{"formula": "Mo₂Nb₂CN₃", "sg": "No. 10", "case": "uniaxially strained by +2% along [010]", "xc": "GGA-PBEsol", "average volume per atom [Å³/atom]": 10.3}
{"formula": "Fe-Co-Pd compound Fe₂CoPd", "sg": "No. 123", "case": "uniaxially strained by -0.8% along [100]", "xc": "RPBE", "average volume per atom [Å³/atom]": 13.1}
{"formula": "CaLaTi₂O₆ (calcium lanthanum titanium oxide)", "sg": "No. 225", "case": "at 3 GPa", "xc": "GGA-PBE", "average volume per atom [Å³/atom]": 11.9}
{"formula": "zirconium orthosilicate (ZrSiO₄)", "sg": "No. 5", "xc": "MACE-MPA-0 (machine-learned potential)", "average volume per atom [Å³/atom]": 23.7, "expt.": "ZrSiO4 (I41/amd): volume 10.91 Å³/atom (diffraction)"}
{"formula": "Hg₅S₄Se", "sg": "No. 8", "xc": "GGA-PBEsol", "average volume per atom [Å³/atom]": 26.2}
{"formula": "La-Ir-In compound LaIrIn₅", "sg": "No. 123", "xc": "PET-MAD-S 1.6 (machine-learned potential)", "average volume per atom [Å³/atom]": 24.0}
{"formula": "Ti₂HfVSi₈ (titanium hafnium vanadium silicide)", "sg": "No. 21", "xc": "PET-MAD-S 1.6 (machine-learned potential)", "average volume per atom [Å³/atom]": 14.0}
{"formula": "InGaAlN₃ (indium gallium aluminum nitride)", "sg": "No. 9", "case": "-1.2% (100) biaxial strain", "xc": "GGA-PBEsol", "average volume per atom [Å³/atom]": 12.0}
{"formula": "ZrNiGe₂ (zirconium nickel germanide)", "sg": "No. 71", "xc": "PET-OMat-S (machine-learned potential)", "average volume per atom [Å³/atom]": 17.0}
{"formula": "AlH3", "sg": "R-3c", "case": "-2% uniaxial strain along [0001]", "xc": "PET-OMAD-S (machine-learned potential)", "average volume per atom [Å³/atom]": 8.0, "expt.": "unstrained AlH3 (Pnnm): volume 9.52 Å³/atom (293 K, diffraction)"}
{"formula": "LiFeP (lithium iron phosphide)", "sg": "No. 129", "case": "uniaxially strained by +3% along [001]", "xc": "LDA", "average volume per atom [Å³/atom]": 12.8}
{"formula": "WNbCN", "sg": "Pm", "xc": "GGA-PBE", "average volume per atom [Å³/atom]": 11.7}
{"formula": "Si₂GeSn", "sg": "No. 6", "case": "+3% (010) biaxial strain", "xc": "r²SCAN", "average volume per atom [Å³/atom]": 25.3}
{"formula": "HfBaGe₂Cl", "sg": "No. 9", "case": "uniaxially strained by -1.2% along [100]", "xc": "r²SCAN", "average volume per atom [Å³/atom]": 26.4}
{"formula": "Ag3In4Sb", "sg": "Pm", "xc": "SevenNet-l3i5 (machine-learned potential)", "average volume per atom [Å³/atom]": 24.5}
{"formula": "Mn-Fe-Ni compound MnFeNi₆", "sg": "No. 123", "xc": "MEAM (force field)", "average volume per atom [Å³/atom]": 11.3}
{"formula": "In₃NSb₂", "sg": "No. 71", "case": "at 4.5 GPa", "xc": "PBE+D3(BJ)", "average volume per atom [Å³/atom]": 21.0}
{"formula": "Nb-Cu compound NbCu", "sg": "No. 187", "xc": "GGA-PBEsol", "average volume per atom [Å³/atom]": 14.8}
{"formula": "Ta₂Nb₃C₅ (tantalum niobium carbide)", "sg": "No. 166", "case": "-0.5% (0001) biaxial strain", "xc": "PET-OMat-S (machine-learned potential)", "average volume per atom [Å³/atom]": 11.3}
{"formula": "Ga₃PAs₂", "sg": "No. 31", "xc": "PET-OMAD-S (machine-learned potential)", "average volume per atom [Å³/atom]": 21.8}
{"formula": "LaFeAl₂O₆ (lanthanum iron aluminum oxide)", "sg": "No. 121", "xc": "GGA-PBEsol", "remark": "not the ground state", "average volume per atom [Å³/atom]": 10.0}
{"formula": "Co3NiAl4", "sg": "R3", "case": "-1% uniaxial strain along [11-20]", "xc": "CHGNet 0.3.0 (machine-learned potential)", "average volume per atom [Å³/atom]": 12.1}
{"formula": "CoSr₂Se₃O₉", "sg": "No. 2", "xc": "PBE+U", "average volume per atom [Å³/atom]": 15.9}
{"formula": "WMoO₆ (tungsten molybdenum oxide)", "sg": "No. 65", "case": "at 10 GPa", "xc": "r²SCAN", "average volume per atom [Å³/atom]": 14.3}